{"formula": "Ag", "sg": "Fm-3m", "case": "(111) surface, 4.7 Å film", "experiment": "work function = 4.46 eV ((111) face)", "xc": "DFT (PBE)", "E_vac − E_F [eV]": 4.60}